First-principles data

GGA-PBEsol gives B$_{2}$PSb in R3m (uniaxial [0001] strain of -1.5%) a lattice constant a of 3.459 Å, a unit-cell parameter c of 16.74 Å, a D$_{calc}$ of 5.007 g/cm³, a mean nearest-neighbour distance of 2.017 Å, a shortest bond length from B to its first coordination sphere of 1.911 Å and a longest B–neighbour distance in the first coordination sphere of 2.250 Å. GGA-PBEsol gives Si$_{2}$N$_{2}$O (disilicon dinitride oxide) in Cmc2$_{1}$ (uniaxial [010] strain of +1%) a lattice constant a of 8.909 Å, a lattice constant b of 5.576 Å, a unit-cell parameter c of 4.864 Å, a D$_{calc}$ of 2.754 g/cm³, a mean nearest-neighbour distance of 1.671 Å and a shortest bond length from Si to its first coordination sphere of 1.633 Å. Measurements on Si2N2O (Cmc21) find a = 8.891, b = 5.478, c = 4.83 Å (diffraction, on the paper's own axes). Measurements on unstrained Si2N2O (sinoite, Cmc21) find a density of 2.84 g/cm³ (calculated density). GGA-PBEsol gives B3 beryllium selenide (uniaxial [111] strain of -1.5%) a lattice constant a of 5.118 Å, a D$_{calc}$ of 4.360 g/cm³, a mean nearest-neighbour distance of 2.203 Å, a shortest bond length from Be to its first coordination sphere of 2.203 Å, a longest Be–neighbour distance in the first coordination sphere of 2.221 Å and an average transverse strain of 0.267 %. Experiment gives unstrained BeSe (sphalerite, F-43m) a = 5.139 Å (298 K). Experiment gives unstrained BeSe (zincblende, F-43m) a density of 4.32 g/cm³ (calculated density). GGA-PBEsol gives SrZn2P2 in P-3m1 a lattice constant a of 4.049 Å, a unit-cell parameter c of 7.024 Å, a D$_{calc}$ of 4.667 g/cm³ and a mean nearest-neighbour distance of 2.552 Å. In the lab, it shows a = 4.1 Å (powder, Guinier X-ray diffraction). GGA-PBEsol gives magnesite (MgCO3) in R-3c (at 6 GPa) a lattice constant a of 4.597 Å, a unit-cell parameter c of 14.49 Å, a D$_{calc}$ of 3.167 g/cm³, a mean nearest-neighbour distance of 1.442 Å, a shortest bond length from C to its first coordination sphere of 1.288 Å and a longest C–neighbour distance in the first coordination sphere of 1.288 Å. Experimentally, MgCO3 (magnesite, R-3c) at ambient pressure has a = 4.633, c = 15.016 Å and a density of 3.05 g/cm³ (approximate specific gravity of mineral). GGA-PBEsol gives diamond (carbon) a lattice constant a of 3.551 Å, a D$_{calc}$ of 3.563 g/cm³, a mean nearest-neighbour distance of 1.538 Å, a shortest bond length from C to its first coordination sphere of 1.538 Å and a longest C–neighbour distance in the first coordination sphere of 1.538 Å. In experiments on it, a = 3.56 Å (diamond) and the density is 3.53 g/cm³ (diamond, 298 K). GGA-PBEsol gives Hf$_{2}$Au in I4/mmm a lattice constant a of 3.206 Å, a unit-cell parameter c of 11.58 Å, a D$_{calc}$ of 15.46 g/cm³, a mean nearest-neighbour distance of 2.942 Å, a shortest bond length from Hf to its first coordination sphere of 2.942 Å and a longest Hf–neighbour distance in the first coordination sphere of 3.206 Å. Measurements on it find a = 3.231, c = 11.606 Å (X-ray powder diffraction). GGA-PBEsol predicts that hcp Ag in P63/mmc (at 1.5 GPa) has a lattice constant a of 2.839 Å, a unit-cell parameter c of 4.718 Å, a D$_{calc}$ of 10.88 g/cm³, a mean nearest-neighbour distance of 2.839 Å, a shortest bond length from Ag to its first coordination sphere of 2.839 Å and a longest Ag–neighbour distance in the first coordination sphere of 2.872 Å. Experiment gives Ag (P63/mmc) at ambient pressure a = 2.93, c = 4.79 Å (diffraction). Experiment gives Ag (phase not stated) at ambient pressure a density of 10600 kg/m³ (100 K). GGA-PBEsol gives rock-salt calcium monoselenide a lattice constant a of 5.867 Å, a D$_{calc}$ of 3.915 g/cm³, a mean nearest-neighbour distance of 2.934 Å, a shortest bond length from Se to its first coordination sphere of 2.934 Å and a longest Se–neighbour distance in the first coordination sphere of 2.934 Å. In experiments on CaSe (Fm-3m), a = 5.927 Å and the density is 3.8 g/cm³ (cubic, 298 K). GGA-PBEsol gives Ti (titanium) in P6/mmm (under an applied pressure of 3 GPa) a lattice constant a of 4.468 Å, a unit-cell parameter c of 2.776 Å, a D$_{calc}$ of 4.968 g/cm³, a mean nearest-neighbour distance of 2.645 Å, a shortest bond length from Ti to its first coordination sphere of 2.580 Å and a longest Ti–neighbour distance in the first coordination sphere of 2.929 Å. Experimentally, Ti (P63/mmc) at ambient pressure has a density of 4.55 g/cm³ (given as specific gravity). Experimentally, Ti (ω, P6/mmm) at ambient pressure has a = 4.63, c = 2.81 Å. GGA-PBEsol gives Ti2AlN in P63/mmc (-2.4% biaxial strain in the (0001) plane) a lattice constant a of 2.894 Å, a unit-cell parameter c of 13.73 Å, a D$_{calc}$ of 4.560 g/cm³, a mean nearest-neighbour distance of 2.234 Å, a shortest bond length from Al to its first coordination sphere of 2.809 Å and a longest Al–neighbour distance in the first coordination sphere of 2.894 Å. When unstrained Ti2AlN (P63/mmc) is measured, the density is 4.31 g/cm³ (ceramic). When unstrained Ti2AlN (hexagonal H phase, P63/mmc) is measured, a = 2.994 Å. GGA-PBEsol predicts that ScNi in Pm$\bar{3}$m has a lattice constant a of 3.124 Å, a D$_{calc}$ of 5.644 g/cm³, a mean nearest-neighbour distance of 2.706 Å, a shortest bond length from Ni to its first coordination sphere of 2.706 Å and a longest Ni–neighbour distance in the first coordination sphere of 2.706 Å. As measured, it has a = 3.171 Å (polycrystal, X-ray diffraction). GGA-PBEsol predicts that OsO2 in P42/mnm has a lattice constant a of 4.455 Å, a unit-cell parameter c of 3.180 Å, a D$_{calc}$ of 11.69 g/cm³, a mean nearest-neighbour distance of 1.946 Å, a shortest bond length from Os to its first coordination sphere of 1.946 Å and a longest Os–neighbour distance in the first coordination sphere of 1.995 Å. In the lab, it shows a = 4.519, c = 3.196 Å (rutile type) and a density of 11.37 g/cm³ (tetragonal, 294 K). GGA-PBEsol predicts that MgZnO$_{2}$ in P3m1 ((0001)-plane biaxial strain: -2%) has a lattice constant a of 3.200 Å, a unit-cell parameter c of 5.236 Å, a D$_{calc}$ of 4.352 g/cm³, a mean nearest-neighbour distance of 1.957 Å, a shortest bond length from Zn to its first coordination sphere of 1.967 Å and a longest Zn–neighbour distance in the first coordination sphere of 1.969 Å. GGA-PBEsol predicts that bcc elemental potassium (remark: doubtful) has a lattice constant a of 5.210 Å, a mean nearest-neighbour distance of 4.512 Å and a shortest K nearest-neighbor distance of 4.512 Å. When it is measured, a = 5.32 Å (bcc, 293 K). GGA-PBEsol gives CaCu5 in P6/mmm a lattice constant a of 5.021 Å, a unit-cell parameter c of 3.981 Å, a D$_{calc}$ of 6.836 g/cm³ and a mean nearest-neighbour distance of 2.535 Å. Measurements on it find a = 5.082, c = 4.078 Å. GGA-PBEsol predicts that delta′-niobium(III) nitride ((0001)-plane biaxial strain: +1%) has a lattice constant a of 2.988 Å, a unit-cell parameter c of 5.477 Å, a D$_{calc}$ of 8.383 g/cm³, a mean nearest-neighbour distance of 2.203 Å, a shortest bond length from Nb to its first coordination sphere of 2.203 Å and a longest Nb–neighbour distance in the first coordination sphere of 2.203 Å. In experiments on unstrained NbN (fcc, Fm-3m), the density is 8.4 g/cm³ (298 K). In experiments on unstrained NbN (δ (NbN II), hexagonal, P63/mmc), a = 2.968, c = 5.535 Å (X-ray powder diffraction). GGA-PBEsol gives TiSiC$_{2}$ in P3m1 a lattice constant a of 3.241 Å, a unit-cell parameter c of 5.056 Å, a D$_{calc}$ of 3.609 g/cm³ and a mean nearest-neighbour distance of 1.913 Å. GGA-PBEsol gives NaCl-type barium monotelluride a lattice constant a of 6.948 Å, a D$_{calc}$ of 5.247 g/cm³, a mean nearest-neighbour distance of 3.474 Å, a shortest bond length from Ba to its first coordination sphere of 3.474 Å and a longest Ba–neighbour distance in the first coordination sphere of 3.474 Å. When it is measured, a = 6.99 Å (powder, X-ray diffraction) and the density is 5.13 g/cm³ (298 K). GGA-PBEsol predicts that MoSi2-type OsAl$_{2}$ has a lattice constant a of 3.157 Å, a unit-cell parameter c of 8.299 Å, a D$_{calc}$ of 9.808 g/cm³, a mean nearest-neighbour distance of 2.603 Å and an Os–neighbour distance averaged over the 14 closest atoms of 2.791 Å. Experiment gives it a = 3.162, c = 8.302 Å (MoSi2 type). GGA-PBEsol predicts that spinel zinc aluminum sulfide has a lattice constant a of 9.975 Å, a D$_{calc}$ of 3.314 g/cm³ and a mean nearest-neighbour distance of 2.343 Å. Experiment gives ZnAl2S4 (Fd-3m) a = 9.968 Å (spinel) and a density of 3.3 g/cm³ (spinel, experimental density). GGA-PBEsol gives SiC (carborundum) in P3m1 ((0001)-plane biaxial strain: -0.75%) a lattice constant a of 3.058 Å, a unit-cell parameter c of 7.845 Å, a D$_{calc}$ of 3.144 g/cm³, a mean nearest-neighbour distance of 1.789 Å, a shortest bond length from C to its first coordination sphere of 1.602 Å and a longest C–neighbour distance in the first coordination sphere of 1.884 Å. As measured, unstrained SiC (6H, P63mc) has a density of 3.21 g/cm³ (calculated from cell, X-ray). GGA-PBEsol gives NaSnP in P6$_{3}$mc a lattice constant a of 3.868 Å, a unit-cell parameter c of 11.63 Å, a D$_{calc}$ of 3.805 g/cm³ and a mean nearest-neighbour distance of 2.712 Å. Measurements on it find a = 3.882, c = 11.68 Å (298 K, powder XRD). rev-vdW-DF2 gives BN (boron nitride) in P$\bar{6}$m2 ((0001)-plane biaxial strain: -2%) a lattice constant a of 2.462 Å, a D$_{calc}$ of 2.410 g/cm³, a mean nearest-neighbour distance of 1.421 Å, a shortest bond length from N to its first coordination sphere of 1.421 Å, a longest N–neighbour distance in the first coordination sphere of 1.421 Å and an ε$_{zz}$ (z normal to the (0001) plane) of -0.041 %. When unstrained BN (zincblende, F-43m) is measured, the density is 3.49 g/cm³ (ceramic, sintered compact). When unstrained BN (α, hexagonal, P-6m2) is measured, a = 2.504, c = 6.661 Å. GGA-PBEsol gives ScAlN$_{2}$ in R3m (uniaxial [1$\bar{1}$00] strain of -0.5%) a lattice constant a of 3.238 Å, a unit-cell parameter c of 16.20 Å, a D$_{calc}$ of 3.373 g/cm³, a mean nearest-neighbour distance of 1.946 Å, a shortest bond length from Al to its first coordination sphere of 1.896 Å and a longest Al–neighbour distance in the first coordination sphere of 1.967 Å. GGA-PBEsol predicts that LaScO3 in P-6m2 has a lattice constant a of 5.940 Å, a unit-cell parameter c of 2.993 Å, a D$_{calc}$ of 4.210 g/cm³, a mean nearest-neighbour distance of 2.208 Å, a shortest bond length from La to its first coordination sphere of 2.395 Å and a longest La–neighbour distance in the first coordination sphere of 2.395 Å. When LaScO3 (perovskite, Pnma) is measured, the density is 5.786 g/cm³ (from unit-cell volume). GGA-PBEsol predicts that hcp scandium in P6$_{3}$/mmc has a lattice constant a of 3.278 Å, a unit-cell parameter c of 5.084 Å, a D$_{calc}$ of 3.156 g/cm³, a mean nearest-neighbour distance of 3.169 Å, a shortest bond length from Sc to its first coordination sphere of 3.169 Å and a longest Sc–neighbour distance in the first coordination sphere of 3.278 Å. Experimentally, it has a = 3.308, c = 5.267 Å (close-packed hexagonal) and a density of 2.99 g/cm³ (hexagonal, 298 K). GGA-PBEsol gives D022 titanium trialuminide (uniaxial [001] strain of +0.8%) a lattice constant a of 3.810 Å, a unit-cell parameter c of 8.624 Å, a D$_{calc}$ of 3.416 g/cm³, a mean nearest-neighbour distance of 2.694 Å, a shortest bond length from Ti to its first coordination sphere of 2.694 Å and a longest Ti–neighbour distance in the first coordination sphere of 2.877 Å. In experiments on unstrained TiAl3 (D0_22, I4/mmm), a = 3.85, c = 8.59 Å. In experiments on unstrained TiAl3 (I4/mmm), the density is 3.36 g/cm³. GGA-PBEsol predicts that fergusonite lanthanum orthoniobate (under an applied pressure of 12 GPa) has a lattice constant a of 7.060 Å, a lattice constant b of 10.97 Å, a unit-cell parameter c of 5.043 Å, a D$_{calc}$ of 6.527 g/cm³, a mean nearest-neighbour distance of 1.959 Å and a shortest bond length from La to its first coordination sphere of 2.367 Å. Experimentally, LaNbO4 (C2/c) has a = 7.358, b = 11.538, c = 5.213 Å (single crystal, single-crystal X-ray diffraction, on the paper's own axes). Experimentally, LaNbO4 (monoclinic, C2/c) at ambient pressure has a density of 5.906 g/cm³ (powder, X-ray density, XRD unit cell). GGA-PBEsol predicts that AlB2-type yttrium diboride ((0001)-plane biaxial strain: -2.4%) has a lattice constant a of 3.195 Å, a unit-cell parameter c of 3.870 Å, a D$_{calc}$ of 5.363 g/cm³, a mean nearest-neighbour distance of 2.121 Å, a shortest bond length from Y to its first coordination sphere of 2.674 Å and a longest Y–neighbour distance in the first coordination sphere of 2.674 Å. In experiments on unstrained YB2 (AlB2 type, P6/mmm), a = 3.298 Å and the density is 5.07 g/cm³ (X-ray density). GGA-PBEsol predicts that BaAlGeH in P3m1 has a lattice constant a of 4.328 Å, a unit-cell parameter c of 5.092 Å, a D$_{calc}$ of 4.785 g/cm³, a mean nearest-neighbour distance of 2.148 Å and a Ba–neighbour distance averaged over the 3 closest atoms of 2.571 Å. In experiments on BaAlGeH (P3m1), a = 4.344 Å (295 K, powder X-ray diffraction). GGA-PBEsol gives Mg3Sb2 in P-3m1 a lattice constant a of 4.555 Å, a unit-cell parameter c of 7.182 Å, a D$_{calc}$ of 4.071 g/cm³ and a mean nearest-neighbour distance of 2.877 Å. Experiment gives Mg3Sb2 (P-3m1) a = 4.57, c = 7.22 Å and a density of 3.99 g/cm³ (hexagonal, 298 K).